Pt2Ga3 (P-3m1), (0001) surface plane, 5.3 Å thick | r²SCAN | γ_surf: 1.10 J m-2
BeTeO4 (I-4), B substituting for Be, 1 in 5 | HSE | calculated maximum bandgap in the neighbourhood of the Fermi energy: 4.059 eV | calculated HOMO-LUMO energy gap ΔEHL: 0.000 eV
tetragonal tungsten disilicide (I4/mmm), (001) surface plane, 7.8 Å thick | GGA-PBEsol | electronic density of states near the Fermi level (within about 0.2 eV): 0.585 states/eV per atom
aluminum antimonide | GGA-PBEsol (remark: doubtful) | Hill-averaged Poisson ratio: 0.273 | polycrystalline transverse sound velocity: 2.614 km/s | ΘD (elastic): 280.8 K; vs experimental value: Poisson's ratio = 0.26 (polycrystal, 298 K), transverse speed of sound = 2.84 km/s, Debye temperature = 292 K (referred to 0 K)
GeSi2O6 (C2) | HSE | calculated maximum bandgap in the neighbourhood of the Fermi energy: 6.514 eV | calculated HOMO-LUMO energy gap ΔEHL: 6.514 eV
Zr3CN (R3c), sulfur incorporated on the carbon sublattice (SC), 12.5% S doping | LDA | electronic density of states near the Fermi level (within about 0.4 eV): 0.583 states/eV per atom
Ge3Si7 (C2) | mBJ | calculated maximum bandgap in the neighbourhood of the Fermi energy: 1.237 eV | calculated HOMO-LUMO energy gap ΔEHL: 1.237 eV; vs experimental value: Si0.70Ge0.30 (alloy, amorphous): optical gap = 1.5 eV (film, hydrogenated amorphous alloy)
Ag2Al3 (C2/m), (001) surface plane, 15.0 Å thick | GGA-PBE | calculated Eg: 0.00 eV
zirconium germanate (F222), arsenic incorporated on the oxygen sublattice (AsO) (3-fold site), biaxially strained by +1.5% in the ordered crystal's own (110) plane, 1 out of 20 | GGA-PBE | calculated maximum bandgap in the neighbourhood of the Fermi energy: 0.973 eV | calculated HOMO-LUMO energy gap ΔEHL: 0.828 eV
MgPb3I8 (P2/m), 2D sheet, layer count 2 | revPBE+D3(BJ) | E_vac − E_CBM: 3.21 eV
CuAl3 (P4/mmm) | LDA | electronic density of states near the Fermi level (within about 0.4 eV): 0.346 states/eV per atom
Al3GaP3As (Amm2) | GFN1-xTB (tight binding) | cell volume per atom: 21.7 Å3/atom
zinc-blende GaP (F-43m), (110) surface, 17.5 Å film | HSE06@PBE | E_vac − E_CBM: 3.98 eV; vs experimental value: electron affinity = 3.74 eV ((110) face, photoemission ionisation energy less the band gap)
CsRb3 (Fm-3m), (110) surface, 12.0 Å film | GGA-PBEsol | average nearest-neighbor distance ⟨dNN⟩: 4.849 Å | extent of the slab's atomic coordinates along the surface normal: 8.530 Å | minimum distance between any two atoms: 4.826 Å
In5AlP6 (P-4m2) | r²SCAN | calculated maximum bandgap in the neighbourhood of the Fermi energy: 1.200 eV | calculated HOMO-LUMO energy gap ΔEHL: 1.200 eV
BiSbTe3, 2D sheet | optB88-vdW | E_vac − E_CBM: 4.56 eV
SiGe (Pm) | PET-OMAD-S (machine-learned potential) | E_form: 0.01 eV atom⁻¹
Cd2Hg2SeTe3 (R3m), neutral Cd vacancy (next to 4 Te), 32-atom cell, from the pure elements | r²SCAN | E_form: 2.58 eV
Sb2Se2Te (R-3m), sheet, 1 layer | HSEsol | calculated minimum direct energy gap: 1.306 eV
alpha-cristobalite SiO2 (P41212) | r²SCAN | calculated Eg: 6.24 eV; vs experimental value: SiO2 (phase not stated): band gap = 9.0 eV (300 K)
BiIn3O6 (R3), neutral indium-site vacancy (VIn) (site 1 of 3), 30-atom host supercell | GGA-PBEsol (remark: doubtful) | total spin magnetic moment of the cell: 0.009 Bohr magnetons | max. atomic spin moment ms: 0.002 Bohr magnetons
β-TaNO (P21/c) | GGA-PBE | minimum distance between any two atoms: 2.022 Å
WMo2S6 (Cm), sheet, 2 layers | HSE (remark: doubtful) | E_vac − E_CBM: 4.11 eV
Cd2HgZn2S5 (R3m), (11-20) surface, 8.0 Å film | HSE03 | calculated minimum direct energy gap: 2.406 eV
MoSi2-type Hf2Cu (I4/mmm), cobalt incorporated on the copper sublattice (CoCu), 1-in-9 doping, with -0.8% equibiaxial strain parallel to (001) | GGA-PBEsol | electronic density of states near the Fermi level (within about 0.4 eV): 0.589 states/eV per atom
GeSiO4 (Cc), (010) surface plane, 13.3 Å thick | HSE06@PBE | E_vac − E_CBM: 4.32 eV
Li2ZrMoO6 (R3) | MACE-MPA-0 (machine-learned potential) | cell volume per atom: 11.3 Å3/atom
Sc2Ge2S5, 2D sheet | TPSS | VBM depth below vacuum: 5.98 eV
MoCo2B4 (Immm), (001) surface plane, 18.5 Å thick | PET-MAD-S 1.6 (machine-learned potential) | γ_surf: 2.43 J m-2
SnGeCr4Si2Se12, 2D sheet | GGA-PBE (remark: doubtful) | VBM depth below vacuum: 5.66 eV
fluorite-type PtSn2 (Fm-3m), (111) surface, 7.6 Å film | LDA | calculated Eg: 0.00 eV
layered hexagonal aluminum nitride, (10-10) surface plane, 17.2 Å thick | PBEsol+D3(BJ) | calculated minimum direct energy gap: 1.892 eV; vs experimental value: AlN (F-43m): smallest direct gap = 5.93 eV (film, spectroscopic ellipsometry)